Computed values

We ran r2SCAN meta-GGA on RuB (P63/mmc) and found that its cell volume per atom is 10.1 Å³ per atom.
We ran rev-vdW-DF2 on TiHfS4 (P-3m1) and found that its cell volume per atom is 20.6 Å³ per atom.
When Hg2SeTe (I-42d) is calculated with r2SCAN meta-GGA, the cell volume per atom is 32.4 Å³ per atom.
When beta-silicon carbide (+1% biaxial strain in the (110) plane) is calculated with Tersoff (force field), the cell volume per atom is 10.0 Å³ per atom. Experiment gives unstrained SiC (F-43m) a volume of 10.35 Å³/atom (diffraction).